We ran DFT (r2SCAN) on the (101) surface of Hg3ZnSe4 (I-42m) and found that its surface energy is 0.28 J/m2.

When PdZr4Si (P4/mcc) is calculated with DFT (r2SCAN), the volume is 19.8 Å³/atom.

When SmScO3 (samarium scandate) (Pnma) is calculated with the Hubbard-I limit (on PBEsol, with multiplets scaled to measurement), the f ion's valence in the Hubbard-I limit is 3 and the energy to bring an electron from the filled bands into the f shell, in the Hubbard-I limit is 4.3 eV.

We ran DFT (r2SCAN) on InCu2Y2(201) surface (P4/mbm) and found that its surface energy is 1.14 J/m2.

When ZnAs (Pbca) (gap: HSE06, wavelength: 589, thickness: 500) is calculated with r²SCAN with independent particles and HSE06's gap, at long wavelengths, the long-wave refractive index by independent particles is 3.86 and the long-wave birefringence by independent particles is 0.324.

We ran hybrid DFT (HSE06) on ordered ZnSe0.2S0.8 (I-4) and found that its theoretical least direct gap is 3.06 eV, its theoretical band gap with spin-orbit coupling is 3.01 eV, its density is 4.31 g/cm³ and its energy above competing phases is 5 meV/atom.

We ran DFT (PBEsol) on Zr9O2N4 (C2/m) and found that its theoretical band gap is 0.00 eV.

When an interstitial H atom (H(i)) in Ga2Ag9Sr (I4_1/amd) is calculated with DFT (r2SCAN), the binding energy of one added H atom is -0.26 eV, the volume that one added H atom takes up is 2.2 Å³ and the change of the cell's net moment with one H atom added is 0.00 μB.

We ran DFT (r2SCAN) on CdTi2C (P6_3/mmc) and found that its elongation of the equilibrium shape is 1, its flatness of the equilibrium shape is 1.08, its share of the equilibrium shape on its main form of face is 29.1 %, its mean surface energy of the equilibrium shape is 1.84 J/m², its formation energy of a 5 nm particle is -0.406 eV per atom and its sphericity of the equilibrium shape is 0.93.

We ran r²SCAN+rVV10 on NaBeAs (P63/mmc) and found that its energy of formation is -0.53 eV/atom.

We ran DFT (r2SCAN) on Pt8Ge (I4/mmm) and found that its bulk modulus is 255 GPa.

When Cd2Ti4O(100) surface (C2/m) is calculated with DFT (r2SCAN), the work function is 4.27 eV.

When a Na substitutional on Hg (NaHg) in AlHg2AgS4 (I-42m) is calculated with the study of a defect (r²SCAN, against HSE06's band edges), the defect's formation energy in mid-gap, under the growth that favours it is 0.53 eV.

We ran r²SCAN+rVV10 on SnTb2Se4 (P2/m) and found that its density is 6.18 g/cm³ and its energy above competing phases is 64 meV/atom.

When Ca2CuGe2 (C2/m) is calculated with DFT (r2SCAN), the bulk modulus is 61 GPa.

When CrGeSbO6 (P4_2nm) is calculated with r²SCAN+U, the theoretical least direct gap is 2.62 eV and the theoretical band gap with spin-orbit coupling is 2.46 eV.

When the (100) surface of Pd5S2 (C2/c) is calculated with DFT (r2SCAN), the adsorption energy of C by r2SCAN is 2.63 eV, the adsorption energy of CH3 by r2SCAN is 0.98 eV and the adsorption energy of C less that of CH3 by r2SCAN is 1.65 eV.

When TiYSbO6 (Pna2_1) is calculated with DFT (r2SCAN), the net moment is 0.00 μB/atom.

When Co3CsO6 (C2/m) is calculated with DFT (r2SCAN), the density is 4.70 g/cm³, the energy above competing phases is -15 meV/atom and the cohesive energy is 4.57 eV/atom.

When Y2PbTe4 (C2/m) is calculated with r²SCAN+rVV10, the energy of formation is -1.32 eV/atom.

When In2Ca3Ge3O12 garnet is calculated with DD-r²SCANH with spin-orbit coupling, the theoretical band gap is 6.05 eV.

When Ag3Sb4Te8(11-1) surface (C2/m) is calculated with r²SCAN+rVV10, the surface energy is 0.37 J/m2.

When Ca3GeBr2 (C2/m) is calculated with hybrid DFT (HSE06), the energy of formation is -1.39 eV/atom.

When IrNi2V (I4/mmm) is calculated with DFT (r2SCAN), the shear modulus is 115 GPa and the Young's modulus is 301 GPa.

When Rh8Sr7NaTe8O48 (C2) is calculated with DFT (r2SCAN), the density is 5.34 g/cm³, the energy above competing phases is 18 meV/atom and the cohesive energy is 4.49 eV/atom.

When pyrochlore V2Ho2O7 is calculated with hybrid DFT (HSE06) (remark: 4f levels left out), the theoretical band gap is 2.03 eV.

When Sb2SiTe4 (R-3m) is calculated with rev-vdW-DF2, the energy of formation is -0.03 eV/atom.

When Si on V's site in DyVO4 (I41/amd) is calculated with the study of a defect in HSE06 (with r²SCAN's lattice and size correction) (remark: 4f levels left out), the defect's acceptor level by HSE06, above the valence-band top is 0.94 eV and the defect's deepest level by HSE06, from the nearer band edge is 0.94 eV.

We ran DFT (r2SCAN) on AlPt2(001) surface (Pnma) and found that its work function is 4.84 eV.

We ran r²SCAN+rVV10 on CdHgTeSe (I2_12_12_1) and found that its theoretical band gap is 0.18 eV.

We ran DD-r²SCANH with spin-orbit coupling on Sn3Sr24SiO32 (Pm-3m) and found that its theoretical band gap is 4.75 eV.

We ran DFT (r2SCAN) on the (110) surface of BeGeAs2 (I-42d) (remark: on (110), nearest to As and Ge) and found that its barrier to splitting gaseous H2 in r2SCAN is 0.473 eV and its transition-state energy for splitting H2 in r2SCAN is 0.47 eV.